1. LaCuZn [Imm2]: PBE cell volume per atom 21.5 Å³/atom
2. zinc blende AlP [F$\bar{4}$3m, #216], +2.25% shear deformation between [110] and [001]: PW91 (remark: doubtful) CBM effective mass 0.33 m0
3. rhombohedral MgAu [R$\bar{3}$m, #166]: PBEsol cell volume per atom 18.5 Å³/atom; vs measured: MgAu (Pm-3m): volume 17.31 Å³/atom (diffraction)
4. zinc blende BeTe: PBE isotropic shear modulus μ (Hill approximation) 40.72 GPa, Hill Young's modulus E$_H$ 98.64 GPa, elastic stiffness c11 97.43 GPa, elastic stiffness c12 36.64 GPa, elastic stiffness c44 49.53 GPa; vs measured: BeTe (F-43m): C11 89 GPa (film, Raman frequencies of folded acoustic phonons)
5. rutile GeO2 [P42/mnm]: LDA calculated direct band gap 1.233 eV; vs measured: band gap 4.68 eV (rutile)
6. SrMg2In [P4/mmm]: PBEsol (remark: without LO-TO splitting) ω$_{max}$(Γ) 216 1/cm
7. trigonal TaSi$_4$C$_5$ [P3m1, #156]: PET-OMat-S (machine-learned potential) lowest zone-centre optic mode frequency (negative when imaginary) 78.63 1/cm
8. orthorhombic ordered W$_{0.25}$Mo$_{0.75}$S$_2$ [Imm2, #44], (010) biaxial strain, ε = -0.5%: GFN1-xTB (tight binding) (remark: doubtful: it relaxed to a cell whose proportions differ from the given one's by over 8%) CBM effective mass 0.86 m0
9. rhombohedral ordered Sc$_{0.75}$Ga$_{0.25}$N [R$\bar{3}$m, #166]: PBEsol a 3.137 Å, lattice constant c 30.25 Å, ρ 5.035 g/cc, mean NN distance 2.198 Å, minimum distance from Sc to its nearest neighbors 2.210 Å, largest Sc–ligand distance in the first coordination shell 2.230 Å
10. trigonal Hf$_2$ZrSSe$_5$ [P3m1, #156]: PET-OMat-S+D3(BJ) (machine-learned potential) (remark: without LO-TO splitting) ω$_{max}$(Γ) 320 1/cm
11. rhombohedral MnSe [R$\bar{3}$m, #166], (11$\bar{2}$0) biaxial strain, ε = +2%: LDA total magnetic moment per atom 0.00 μ_B/atom
12. orthorhombic ordered Sn$_{0.5}$Ge$_{0.5}$S [Pmc2$_1$, #26]: rev-vdW-DF2 ρ 4.671 g/cc, mean NN distance 2.500 Å, a 3.844 Å, length of lattice vector b 4.331 Å, lattice constant c 10.91 Å, avg. NN distance at the Sn site (8 neighbors) 3.072 Å
13. tetragonal CaFe$_2$PAs [I4mm, #107]: LDA cell volume per atom 14.4 Å³/atom
14. monoclinic HfO$_2$ [P2$_1$/c, #14], +2.4% uniaxial deformation along [010]: PBE reciprocal of the direction-averaged inverse hole effective mass 3.176 m0, total energy per atom referenced to zero strain 5.459 meV per atom, stress along the uniaxial loading direction (positive for tension) 6.298 GPa
15. orthorhombic Zr$_2$SiN$_4$ [Imma, #74]: MACE-MPA-0 (machine-learned potential) K$_0$ 182 GPa
16. rock-salt AgBr [Fm-3m], +1% biaxial strain in the (111) plane, other dimensions held: AM05 (remark: without LO-TO splitting) ω$_{max}$(Γ) 78 1/cm; vs measured: unstrained AgBr (Fm-3m): highest zone-centre phonon 79 cm⁻¹ (290 K, far-infrared reflection)